DFT results

Calculations on ScInS2 (R3m) with r2SCAN yield an electron effective mass of 0.37 m0. Calculations on Cd1 Cu2 S1 Se3 Sn1 (Cm) (+3% uniaxial deformation along [010]) with MACE-MPA-0 (machine-learned potential) yield a lowest zone-centre optic mode frequency (negative when imaginary) of 51.72 cm^-1. Calculations on F2 I2 Pd1 Rb2 (Pmm2) with TM yield a formation energy from the elements of -1.7 eV/atom. With LDA, we obtain for Mg4Sn3GeSb8 (P1) (remark: doubtful: the gap is so narrow that the bands may be inverted) a harmonic average of the effective mass of holes over crystal directions of 0.075 m0. With PBEsol, we obtain for Li2Cu2TiS4 (I-42m) a K0 of 46 GPa. With HSE12s, we obtain for Ba3 In2 O5 Se1 (P4/mmm) a K0 of 84 GPa. Calculations on YPd (Cmcm) with PBEsol yield a crystallographic density Dx of 7.505 g/cm³, an average distance from each atom to its closest neighbor of 2.872 Å, a cell parameter a of 3.688 Å, a unit-cell parameter b of 10.39 Å, a lattice parameter c of 4.512 Å and an average of the 9 shortest interatomic distances from the Pd site of 2.932 Å. With optB88-vdW, we obtain for BaCd2F6 (Immm) an electron effective mass of 0.45 m0. Calculations on As5 Nb2 P3 Ta2 (P1) with PBEsol yield a formation energy from the elements of -0.6 eV/atom. Calculations on As3 Cs2 K2 Mg4 Sb1 (I4mm) (+1.5% equibiaxial strain in (001)) with PET-OMAD-S (machine-learned potential) (remark: without LO-TO splitting) yield a top zone-centre optical mode of 295 cm^-1. Calculations on Ag1 Hf1 Ta1 (P4/nmm) with optB88-vdW yield a calculated electronic band gap of 0.0 eV. With PBEsol, we obtain for B2 Ga1 N2 P1 (I-4m2) (-1.2% equibiaxial strain in (001)) a lowest zone-centre optic mode frequency (negative when imaginary) of 221.9 cm^-1, a mean phonon thermal conductivity κph at a temperature of 300 K of 67.95 W/(m K), a κL (⊥ c, 300 K) of 80.71 W/(m K) and a mean phonon thermal conductivity κph at 300 K, excluding phonon-isotope scattering of 72.88 W/(m K). With r2SCAN, we obtain for Ga1 In1 P1 Sb1 (R3m) a lowest zone-centre optic mode frequency (negative when imaginary) of 34.83 cm^-1. With PBEsol, we obtain for Al2 As3 In3 N2 (R3m) a density of states N(E) averaged over approximately EF ± 0.2 eV of 0.159 states/eV per atom. With PBEsol, we obtain for Cd1 S1 Se5 Zn5 (Cm) a K0 of 64 GPa. With r²SCAN+D3(BJ)-ATM, we obtain for La2 Mg1 O6 Si1 (I4/m) (+2.4% equibiaxial strain in (001)) a ⟨ε∞⟩ of 4.361, a n∞ (orientational average) of 2.088 and an optical birefringence (extraordinary minus ordinary) of 0.019. With r2SCAN, we obtain for Co5 Rh1 (P4/mmm) a calculated electronic band gap of 0.0 eV. With PET-OMat-S (machine-learned potential), we obtain for Co2 Ga1 Zn1 (Fm-3m) a lowest zone-centre optic mode frequency (negative when imaginary) of 198.9 cm^-1. With BEEF-vdW, we obtain for Ge1 Si7 Ta4 (Pmm2) (with the lattice vectors of W4GeSi7) a density of states N(E) averaged over approximately EF ± 0.4 eV of 0.278 states/eV per atom. With PET-OMat-S (machine-learned potential), we obtain for Ag2 Cu2 Ti3 Zr1 (I4mm) an aggregate shear-wave velocity VS of 2.490 km s⁻¹ and a θD^el of 325.6 K. Calculations on ScHfIr2 (P4/mmm) with SevenNet-l3i5 (machine-learned potential) yield a V/N of 17 A^3/atom. With r²SCAN+D3(BJ), we obtain for Re3S4SeTe (Cm) a V/N of 19 A^3/atom. Calculations on 1T-Li2NiO2 with PBEsol yield a V/N of 8 A^3/atom. In experiments on Li2NiO2 (Immm), the volume is 9.39 Å³/atom (diffraction). With SevenNet-l3i5 (machine-learned potential), we obtain for B1 In4 P1 Sb4 (R3m) a Hill shear modulus of 6.10 GPa, an E_VRH of 17.35 GPa, a single-crystal elastic constant C11 of 37.58 GPa, a single-crystal elastic constant C12 of 35.48 GPa, a single-crystal elastic constant C13 of 28.66 GPa and a single-crystal elastic constant C33 of 90.09 GPa.